MgZnS2 (112) surface [P-4m2], outermost layer MgZnS2, subsurface MgZnS2, from the bulk band edges
functional: hybrid DFT (HSE06)
ionization energy: 6.99 eV

HgCN2 [P21/c], (011) surface, ending in Hg over N, C and N, from the bulk band edges
functional: hybrid DFT (HSE06)
ionization energy: 6.36 eV

V2SiO5 [Fddd], (001) surface, ending in half a plane of V over 2 O, from the bulk band edges
functional: hybrid DFT (HSE06)
ionization energy: 6.18 eV

HfTiO4 (110) surface [I4_1md], outermost layer 2 O, subsurface HfTi, from the bulk band edges
functional: DFT (r2SCAN)
ionization energy: 7.64 eV

calcite-type GaBO3 (10-11) surface [R-3c], outermost layer half a plane of Ga, subsurface O, from the bulk band edges
functional: DFT (r2SCAN)
ionization energy: 8.84 eV

La2NiO4 [P42/ncm], (112) surface, ending in O over half a plane of O and LaO, from the bulk band edges
functional: hybrid DFT (HSE06)
ionization energy: 4.72 eV

K17Fe5O16 (010) surface [Cm], outermost layer K, subsurface K and O, from the bulk band edges
functional: hybrid DFT (HSE06)
ionization energy: 2.50 eV

SmCuO2 (11-20) surface [R-3m], outermost layer SmCuO2, subsurface SmCuO2, from the bulk band edges
functional: hybrid DFT (HSE06)
remark: 4f levels left out
ionization energy: 4.81 eV

wurtz-stannite Ag2CdSiS4 (120) surface, outermost layer Ag, subsurface S, Cd (out of CdS), S (out of CdS) and S, from the bulk band edges
functional: DFT (r2SCAN)
ionization energy: 5.56 eV

Mg5NiO6 (10-1) surface [C2/m], outermost layer Mg5NiO6, subsurface Mg5NiO6, from the bulk band edges
functional: hybrid DFT (HSE06)
ionization energy: 5.78 eV

BaPdF4 (100) surface [I4/mcm], outermost layer 2 F, subsurface BaPd, from the bulk band edges
functional: DFT (r2SCAN)
ionization energy: 6.15 eV

Mg2SiO4 (0001) surface [P-3m1], outermost layer half a plane of Mg, subsurface O, from the bulk band edges
functional: DFT (r2SCAN)
ionization energy: 4.50 eV

SrSi6N8 (010) surface [Imm2], outermost layer 2 N, subsurface N, from the bulk band edges
functional: hybrid DFT (HSE06)
ionization energy: 6.65 eV

ceria (CeO2), (110)-oriented surface, outermost layer CeO2, subsurface CeO2, from the bulk band edges
functional: DFT (r2SCAN)
ionization energy: 5.43 eV
expt.: CeO2 (Fm-3m): ionisation energy = 7.7 eV (film, (111) face, photoelectron spectroscopy)

SrSn2Se3 [Immm], (101) surface, ending in SnSe over SrSe, from the bulk band edges
functional: r²SCAN+rVV10
ionization energy: 4.12 eV

Sc2GeTe4 (20-1) surface [C2/m], outermost layer Te, subsurface Sc, from the bulk band edges
functional: hybrid DFT (HSE06)
ionization energy: 5.03 eV

scheelite-type AgTcO4 [I41/a], (101) surface, ending in Ag over O, from the bulk band edges
functional: hybrid DFT (HSE06)
ionization energy: 7.54 eV

BaZnMnF6 (10-11) surface [P312], outermost layer F, subsurface F and Mn, from the bulk band edges
functional: r²SCAN+U
ionization energy: 5.84 eV

BaMgCoF6 (111) surface [C2/c], outermost layer F, subsurface Ba, from the bulk band edges
functional: r²SCAN+U
ionization energy: 5.72 eV

Hf3O3N2 (110) surface [Cmcm], outermost layer 2 N, subsurface O, from the bulk band edges
functional: DFT (r2SCAN)
ionization energy: 5.84 eV

GaCrTaO6 (100) surface [P4_2nm], outermost layer 3 O, subsurface GaCrTa, from the bulk band edges
functional: DFT (r2SCAN)
ionization energy: 6.77 eV

Cu2MgSnTe4 (103) surface [I-4], outermost layer Cu, subsurface Te and Mg, from the bulk band edges
functional: r²SCAN+rVV10
ionization energy: 5.16 eV

Ti3Pt4Bi2Sb2 [I-42m], (001) surface, ending in half a plane of TiBi2 over 2 Pt, from the bulk band edges
functional: DFT (r2SCAN)
ionization energy: 4.32 eV

tusionite (MnSn(BO3)2), (01-12)-oriented surface, outermost layer half a plane of B2O2, subsurface 2 O, from the bulk band edges
functional: r²SCAN+U
ionization energy: 7.11 eV